We ran HISS on trigonal MoTa<sub>2</sub>Ti<sub>6</sub> in No. 147 and found that its calculated band gap is 0.00 eV. When cubic Fe<sub>8</sub>Mn<sub>3</sub>Si<sub>5</sub> in No. 221 is calculated with HSE06, the calculated band gap is 0.00 eV. When monoclinic MnO<sub>8</sub>PtS<sub>2</sub> in No. 12 is calculated with r2SCAN (remark: doubtful: a missing or small moment may come from starting with too little spin, or none), the calculated band gap is 0.00 eV. We ran HSE06 on orthorhombic tin monoxide (SnO) in No. 31 and found that its calculated band gap is 2.06 eV. In the lab, SnO (P4/nmm) shows a band gap of 0.7 eV. When the (100) face of tetragonal As<sub>2</sub>Ni<sub>7</sub>Te in No. 139 (7.6 Å film) is calculated with HSE06, the calculated band gap is 0.00 eV. When hexagonal Mn<sub>3</sub>NiTa<sub>2</sub> in No. 194 is calculated with r2SCAN, the calculated band gap is 0.00 eV. When the (010) face of orthorhombic Au<sub>2</sub>CoLa<sub>5</sub> in No. 55 (12.4 Å film) is calculated with HSE06, the calculated band gap is 0.00 eV. When tetragonal AuMg<sub>4</sub>Pd<sub>5</sub> in No. 123 is calculated with HISS, the calculated band gap is 0.00 eV. When RhPd4Ni4 in I4/mmm is calculated with HSE12, the calculated band gap is 0.00 eV. When orthorhombic Al<sub>3</sub>Co<sub>2</sub>IrRh<sub>3</sub>Ti<sub>3</sub> in No. 44 is calculated with HSE06, the calculated band gap is 0.00 eV. We ran HISS on the (100) face of orthorhombic AlMg<sub>2</sub>Pd<sub>5</sub> in No. 55 (5.4 Å film) and found that its calculated band gap is 0.00 eV. We ran optB86b-vdW on full-Heusler AuBa<sub>2</sub>Sb and found that its calculated band gap is 0.66 eV.